Calculated properties

silica (SiO₂) in I-42d, under 6 GPa pressure / CHGNet 0.3.0 (machine-learned potential) / mean atomic volume: 13 Å³ per atom [measured: SiO2 (P3221) at ambient pressure: volume = 12.55 Å³/atom (diffraction)]
ZrNb2Si2C5 in P3m1 / PET-OMat-S (machine-learned potential) / mean atomic volume: 13 Å³ per atom
calcium scandate (CaSc₂O₄) in Pnma, +4.5% uniaxial strain parallel to [010] / r2SCAN / mean atomic volume: 12 Å³ per atom [measured: unstrained CaSc2O4 (Pnma): volume = 12.20 Å³/atom (diffraction)]
LaAuGa₆ in P4/mmm, ε_biax = -3% in the (001) plane / PBEsol / mean atomic volume: 19 Å³ per atom
Hf₄Ni₃Zn in P4/mmm / HSE06 / mean atomic volume: 16 Å³ per atom
GeO in P63mc / r2SCAN+rVV10 / mean atomic volume: 16 Å³ per atom
LiTaO3 in Pnma, at 3 GPa / r2SCAN / mean atomic volume: 10 Å³ per atom [measured: LiTaO3 (R3c) at ambient pressure: volume = 10.56 Å³/atom (diffraction)]
Zr3Nb5Si8 in Pm / PBEsol / mean atomic volume: 16 Å³ per atom